Computed values

LuNi2 Laves phase was studied in HSE06, where its average volume per atom equals 14.6 Å3/atom. In experiments on it, the volume is 14.81 Å³/atom (diffraction).

Within PET-OMat-S (machine-learned potential), Sr3As2 (Immm) (remark: without LO-TO splitting) is found to have a highest Γ-point phonon frequency of 152 1/cm.

Within PBEsol, monoclinic BaO4 (C2/c, #15) is found to have an average volume per atom of 13.9 Å3/atom.

Within LDA+U, cubic Cu3FO4S (P-43m, #215) is found to have a calculated smallest direct gap of 1.556 eV.

Within HSE06, hexagonal FeGe2Mg6 (P-62m, #189) (-4.5% biaxial strain in the (11-20) plane) is found to have a D(E) averaged from about 0.2 eV below to about 0.2 eV above EF of 0.257 states/eV per atom, a spin polarization ratio near the Fermi energy of -19.72 % and a largest local magnetic moment (spin contribution) of 3.055 μB.

monoclinic BaCa3Ge4O12 (Pm, #6) (-1.2% biaxial strain in the (100) plane) was studied in LC-ωPBE, where its calculated smallest direct gap equals 8.762 eV.

Within HSE06+D3, beta-F2Kr (P42/mnm, #136) (at 2 GPa) is found to have a ΔV/V of -12.07 %.

HgZn3S4 (P-43m) (P-42m order) was studied in PET-OMAD-S (machine-learned potential), where its average volume per atom equals 20.6 Å3/atom.